DFT-PBEsol run on V5W3Pd4 (Imm2) finished: lowest zone-center optical phonon frequency (negative if imaginary) = 78.06 cm-1
DFT-r2SCAN run on antifluorite rubidium monoxide, P = 0.5 GPa finished: V/N = 25.2 Å³/atom; vs experiment: Rb2O (Fm-3m) at ambient pressure: volume 25.52 Å³/atom (diffraction)
PET-OMat-S (machine-learned potential) run on YTlSe2 (R-3m) finished: V/N = 29.5 Å³/atom
DFT-r2SCAN run on NaLi2AcBi2 (P-3m1) finished: formation energy = -0.88 eV/atom